WMo (Cmme), +2% biaxial strain in the (010) plane | DFT (PBE) | volume: 16.3 Å³ per atom
RuCoPtSi6 (Cmmm) | MACE-MPA-0 (machine-learned potential) | volume: 14.8 Å³ per atom
CdPb5S6 (Cmm2) | rev-vdW-DF2 | volume: 26.2 Å³ per atom
ordered Mg0.5Zn0.5O (Pmc2_1), -2% uniaxial strain parallel to [100] | rigid-ion Morse (force field) | volume: 11.8 Å³ per atom
TiSnS2Se2 (Cm), -2.4% uniaxial strain parallel to [100] | DFT (PBE) | volume: 24.0 Å³ per atom
Sr5Cd4Al (P4/mmm) | DFT (PBEsol) | volume: 31.1 Å³ per atom
Al3Ti2 (R-3m) | EAM (force field) | volume: 17.3 Å³ per atom
SnMoS2Se2 (P3m1) | PBE+D3(BJ) | volume: 20.7 Å³ per atom
ZnSiN2 (R3m) | r²SCAN+rVV10 | volume: 10.4 Å³ per atom
CsCl-type MgY, relaxed from Pmma | MEAM (force field) | volume: 26.6 Å³ per atom [measured: volume = 27.65 Å³/atom (diffraction)]
CoRuGeSi (P4mm), under biaxial strain of -1% in the (110) plane | r2SCAN meta-GGA | volume: 12.6 Å³ per atom
LaBi2TiO6 (R3) | PET-OMat-S (machine-learned potential) | volume: 15.2 Å³ per atom
CrMoC2 (P4/mmm) | r2SCAN meta-GGA | volume: 9.8 Å³ per atom
NaBiSn2O6 (P4mm), at 4.5 GPa | r2SCAN meta-GGA | volume: 13.1 Å³ per atom
Al3SbAs2 (P3m1) | DFT-LDA | volume: 24.3 Å³ per atom
HfMoN2 (P-6m2), under biaxial strain of +1.5% in the (0001) plane | DFT (PBEsol) | volume: 10.8 Å³ per atom
CoAg (R-3m) | MACE-MPA-0 (machine-learned potential) | volume: 14.6 Å³ per atom
delafossite CuTaN2 (R-3m), under biaxial strain of +1.6% in the (10-10) plane | r2SCAN meta-GGA | volume: 12.7 Å³ per atom [measured: unstrained CuTaN2 (R-3m): volume = 12.38 Å³/atom (293 K, diffraction)]
FePtCdPb (P4mm) | DFT (PBEsol) | volume: 17.8 Å³ per atom
ordered CdSe0.5S0.5 (P-4m2), under biaxial strain of +0.75% in the (001) plane | Stillinger-Weber (force field) | volume: 26.5 Å³ per atom
Ge5SiP6 (Cm) | PET-OMAD-S+D3(BJ) (machine-learned potential) | volume: 18.4 Å³ per atom
ZrTi2N3 (P-3m1), +1.5% biaxial strain in the (10-10) plane | DFT (PBEsol) | volume: 10.3 Å³ per atom
HfNb3O8 (Immm), under biaxial strain of -3% in the (001) plane | MACE-MPA-0 (machine-learned potential) | volume: 11.9 Å³ per atom
ordered InTe0.5Se0.25S0.25 (I-4m2), under biaxial strain of +3% in the (001) plane | DFT (PBEsol) | volume: 27.4 Å³ per atom